Calculated properties

CrGaMgS4 (Imma) by N12 => largest single-site spin moment (m_max) 2.795 μB
Cr5NaSe8 (C2/m) by PBEsol+SOC => largest single-site spin moment (m_max) 3.025 μB, largest magnitude of the atomic orbital moment μL 0.004 μB
CoCuF6 (C2/m), silver substitutional on copper, substituted fraction x = 1/4 by BEEF-vdW (remark: doubtful) => largest single-site spin moment (m_max) 2.932 μB
H5MnRb3 (I4/mcm), neutral vacancy on the hydrogen sublattice (1-fold site), 36-atom supercell by DD-RSH-CAM (remark: not the ground state) => largest single-site spin moment (m_max) 4.603 μB
manganese metagermanate (MnGeO3) (C2/c) by optB88-vdW (remark: not the ground state) => largest single-site spin moment (m_max) 4.537 μB [lab value: ordered moment 4.29 μB (for Mn, 4 K, neutron powder diffraction)]
Cu2O2Sr (I41/amd), iridium substitutional on strontium, Ir doping level: 10% by r²SCAN (remark: doubtful: the result may have an error that comes from the set-up or the analysis) => largest single-site spin moment (m_max) 1.106 μB
bismuth ferrite (BiFeO3) (R-3) by GGA-PBEsol => largest single-site spin moment (m_max) 3.674 μB [lab value: BiFeO3 (R3c): ordered moment 3.8 μB (for Fe, approximate)]
Fe4LaO12Sr3 (Im-3m), neutral nitrogen at an interstitial site, 40-atom supercell by BEEF-vdW => largest single-site spin moment (m_max) 3.130 μB